GaAlO3 (space group R3c), (11-20) surface, 4.9 Å film | GGA-PBEsol | ionisation energy: 6.85 eV
SiO2 (space group No. 9) | MACE-MPA-0 (machine-learned potential) | mean atomic volume: 15.8 Å³ per atom; vs measured: volume 14.74 Å³/atom (diffraction)
Cs (space group No. 229) | GGA-PBE | average DOS within approximately ±0.4 eV of the Fermi level: 0.853 states/eV per atom | GH: 2.94 GPa | Hill-averaged Young's modulus: 7.83 GPa | elastic stiffness constant C11: 9.64 GPa | elastic stiffness constant C12: 6.89 GPa | elastic stiffness constant C44: 4.84 GPa; vs measured: shear modulus 0.65 GPa (bcc), Young's modulus 1.7 GPa, C11 2.47 GPa (bcc, single crystal, 78 K), C12 2.06 GPa (cubic, single crystal, 78 K), C44 1.48 GPa (bcc, single crystal, 78 K)
NbP2 (space group No. 12), (100) surface plane, 7.7 Å thin film | GGA-PBEsol (remark: doubtful) | work function Φ: 3.79 eV
Ti2CN (space group No. 123), (110) surface plane, 4.2 Å thin film | GGA-PBE | average DOS within approximately ±0.2 eV of the Fermi level: 0.391 states/eV per atom
Ga2In3PAs4 (space group No. 8), neutral As-site vacancy (next to 3 Ga and 1 In), 30-atom simulation cell | PBE+D3 (remark: doubtful) | total spin magnetic moment of the cell: 0.284 Bohr magnetons | maximum local spin moment: 0.058 Bohr magnetons
Mg2Cd2HgSe5 (space group C2) | HSE06@PBE | calculated Eg: 1.81 eV
alpha-Pt2Si, neutral interstitial Pt, 24-atom simulation cell | GGA-PBEsol | average DOS within approximately ±0.4 eV of the Fermi level: 0.265 states/eV per atom
Si6GeCSn4 (space group No. 5) | r²SCAN | average DOS within approximately ±0.4 eV of the Fermi level: 0.069 states/eV per atom
t-ZrO2, Zr-site La, 1-in-8 replacement | GGA-PBEsol | unit-cell parameter a: 3.649 angstrom | lattice parameter c: 5.240 angstrom | average distance from the dopant site to its 4 nearest neighbors: 2.383 angstrom | relative variation of the volume per atom: 4.850 %
Na3VO4 (space group I-42m), (100) surface, 12.5 Å film | GGA-PBEsol | ionisation energy: 5.42 eV
ScPb2TaO6 (space group Amm2), neutral O vacancy (next to 2 Sc), 30-atom cell, from the pure elements | GGA-PBEsol | E_f: 4.84 eV
Zr8C3N5 (space group No. 8), N-site O (site 2 of 5), 10% O substitution | r²SCAN | average DOS within approximately ±0.4 eV of the Fermi level: 0.258 states/eV per atom
InNi2YLu (space group No. 38) | MACE-MPA-0 (machine-learned potential) | bulk modulus K: 81 GPa
smithsonite (ZnCO3) (space group R-3c), neutral C interstitial, 40-atom cell, from the pure elements | MACE-MPA-0+D3(BJ) (machine-learned potential) | E_f: 4.43 eV
La2PbSnO6 (space group R-3), In substituting for Pb, 1 in 4 | vdW-DF-cx (remark: doubtful: it includes the strain energy of another functional's geometry) | substitutional energy: 0.44 eV
Na2CsBO3 (space group No. 59), (100) surface plane, 5.9 Å thin film | GGA-PBE | electron affinity χ: 1.11 eV
Zr2SrBaO6 (space group No. 225) | AM05 (remark: doubtful: it includes the strain energy of another functional's geometry) | ΔH_mix relative to BaZrO3 (Pm-3m) and SrZrO3 (Pm-3m): 2.356 meV/atom
NiRu2 (space group No. 164), (11-20) surface plane, 6.6 Å thin film | GGA-PBE | average DOS within approximately ±0.2 eV of the Fermi level: 1.414 states/eV per atom
SnPb3S2Se2, sheet | PET-OMat-S (machine-learned potential) | enthalpy of mixing from the two-dimensional end members Sn2SSe and Pb2SSe of the same structure type: 1.926 meV/atom
PbAu2Na2Ge (space group No. 8) | r²SCAN | average DOS within approximately ±0.4 eV of the Fermi level: 0.273 states/eV per atom
Zn2Mg3O5 (space group No. 71), (001) surface plane, 22.7 Å thin film | PBE+D2 | ionisation energy: 5.72 eV
InNiTh (space group No. 189) | r²SCAN+rVV10 | average DOS within approximately ±0.2 eV of the Fermi level: 0.509 states/eV per atom
LaFeSi (space group P4/nmm), (100) surface, 8.1 Å film | GGA-PBEsol (remark: doubtful) | surface formation energy: 1.54 J m⁻²